Calculated properties

compound; space group; system; method; calculated Eg [eV]; observed
nickel germanide; -; slab model of the (100) surface, ~8 Å thick, outermost Ge replaced by Al; DFT-PBE; 0.0; -
trigonal ordered GaP0.5As0.5; P3m1; (11-20) surface plane, 7.9 Å thick layer; DFT-r2SCAN; 1.8; bulk GaP0.5As0.5 (alloy, F-43m): band gap = 2.0 eV (300 K)
tetragonal CoRuAl2; P4/mmm; (110) surface plane, 10.3 Å thick layer; RPBE; 0.0; -
3C-aluminum nitride; -; (110) surface plane, 4.6 Å thick layer; DFT-PBE; 1.6; bulk AlN (zincblende, F-43m): band gap = 5.4 eV (298 K)
NaLiAl2O4; C2/m; -; HSE06@PBE; 7.4; -
cubic gallium nitride; -; (110) surface plane, 7.9 Å thick layer; HSE06@PBE; 2.8; bulk GaN (F-43m): band gap = 3.28 eV
orthorhombic PtGa4; Ccce; -; rev-vdW-DF2; 0.0; -
tetragonal ordered Ba0.5Sr0.5O; P4/mmm; (110) surface plane, 8.2 Å thick layer; DFT-PBE; 1.9; -